## HfCu in P4/nmm
PBEsol results
average DOS within approximately ±0.4 eV of the Fermi level: 0.520 states/eV per atom
maximum zone-centre phonon frequency ω_max of the modelled cell: 179.8 1/cm

## Fe1 Li1 Nb1 Pb1 in F-43m
LDA results
conduction-band effective mass: 0.46 m₀

## SrCaPt4Sb4 in P4/nmm, 2 + 2 superlattice
r2SCAN results
mass per unit volume: 10.04 g cm⁻³
mean distance to the closest neighbouring atom: 2.802 angstrom
cell parameter a: 4.671 angstrom
unit cell dimension c: 21.15 angstrom
mean separation ⟨d⟩ between strontium and its 18 closest neighbors: 3.603 angstrom
mean separation ⟨d⟩ between calcium and its 18 closest neighbors: 3.579 angstrom

## BaSrHgSn in P4/mmm, 2 + 2 superlattice
WC results
remark: doubtful: it includes the strain energy of another functional's geometry
E_f: -0.66 eV atom⁻¹

## Al2 C1 Ni4 Ru2 in P4/mmm
PET-OMat-S (machine-learned potential) results
modulus of rigidity (Hill average): 84.93 GPa
Hill Young's modulus EH: 221.8 GPa
elastic constant C11: 326.6 GPa
elastic constant C12: 105.8 GPa
elastic constant C13: 155.2 GPa
elastic constant C33: 235.4 GPa

## Ga1 Ir3 Y2 in R-3m
MACE-MPA-0 (machine-learned potential) results
compression modulus: 152 GPa

## Bi1 Hf6 In1 Mn1 in P-6
LDA results
remark: doubtful: it includes the strain energy of another functional's geometry
E_f: -0.18 eV atom⁻¹

## La2 N1 O1 Rh4 Si4 in P4/mmm, (1,1) superlattice
r2SCAN results
E_f: -1.43 eV atom⁻¹

## Au1 Cs1 Te1 in Cmcm
mTASK results
hole effective mass (harmonic mean over directions): 0.907 m₀

## Ca1 Cu1 Sc1 Se3 in P21/m
PET-OMat-S (machine-learned potential) results
modulus of rigidity (Hill average): 28.64 GPa
Hill Young's modulus EH: 72.70 GPa
Poisson's ratio νH in the Hill approximation: 0.269
longitudinal acoustic velocity (polycrystalline average): 4.360 km s⁻¹
transverse wave speed cT in a polycrystalline solid: 2.450 km s⁻¹
Debye temperature derived from elastic moduli: 288.1 K

## Co2 Ir1 Pt1 Zr8 in P422, (1,1) superlattice
r2SCAN results
calculated bandgap: 0.00 eV

## orthorhombic barium titanate
SevenNet-l3i5 (machine-learned potential) results
average volume per atom: 13.6 Å³ per atom
measured: volume 12.85 Å³/atom (diffraction)